First-principles data

Formula	Symmetry	Case	Functional	Remark	Result	experiment
Ni2B	I4/mcm	Te substituting for B, 1 in 8	DFT (PBEsol)	-	substitution energy 4.0 eV	-
beta-CsBiS2	P21/c	-	DFT (PBEsol)	-	average volume per atom 33 Å³ per atom	-
Sr2Ag4Zn3In	P-4m2	neutral vacancy on the zinc sublattice (V_{Zn}) (4-fold site), 30-atom supercell	rev-vdW-DF2	-	density of states within about 0.4 eV of the Fermi energy 0.472 states/eV per atom	-
CuAlSnSe4	I-4	bromine-for-selenium substitution (Br_{Se}), 1-in-20 replacement	r2SCAN meta-GGA	-	total spin moment per cell 1 Bohr magnetons; highest spin moment of any atom 0.185 Bohr magnetons	-
Fe3PdPtNi2	P-1	-	DFT-LDA	-	density of states within about 0.4 eV of the Fermi energy 1.082 states/eV per atom; spin polarisation of the electronic states near the Fermi level -39.12 %; highest spin moment of any atom 2.758 Bohr magnetons	-
Nb2PdSi2	P4/mbm	-	vdW-DF2	-	density of states within about 0.2 eV of the Fermi energy 0.571 states/eV per atom	-
Hf4RuZn3	P4/mmm	(110) slab, d_slab = 11.5 Å	DFT-LDA	-	computed energy gap 0.0 eV	-
Mg2In7	P-31m	-	HSE06 hybrid DFT	-	computed energy gap 0.0 eV	-
MnO	P-62m	-	DFT (PBEsol)	doubtful	spin polarisation of the electronic states near the Fermi level 62.87 %	-
CoGa3	P42/mnm	-	DFT (PBEsol)	-	heat of formation -0.3 eV atom⁻¹	formation enthalpy -118 kJ/mol (give or take 0.023, by high-temperature direct synthesis calorimetry)
TiTa4NbC6	Pmm2	scandium-for-titanium substitution (Sc_{Ti}), 1-in-4 replacement	DFT (PBEsol)	-	density of states within about 0.4 eV of the Fermi energy 0.312 states/eV per atom	-
CaMg5Pt6	Cmmm	(010) slab, d_slab = 6.4 Å	HSE06 hybrid DFT	doubtful: it includes the strain energy of another functional's geometry	surface energy γ 1.5 J/m^2	-
La2AgSi2	P4/mbm	neutral silver-on-silicon antisite defect (Ag_{Si}), 30-atom supercell	DFT (PBEsol)	-	density of states within about 0.4 eV of the Fermi energy 0.639 states/eV per atom	-
Ti2NiAl3	P63/mmc	(10-10) slab, d_slab = 13.2 Å	HSE06 hybrid DFT	-	magnetic moment per atom 0.5 Bohr magnetons per atom	-
Y2PtIn	P4/mmm	(110) slab, d_slab = 12.5 Å	r2SCAN meta-GGA	-	surface energy γ 1.0 J/m^2	-
MgCN2	I-42d	boron-for-carbon substitution (B_{C}), 1-in-8 replacement	r2SCAN meta-GGA	-	total spin moment per cell 1 Bohr magnetons; highest spin moment of any atom 0.259 Bohr magnetons	-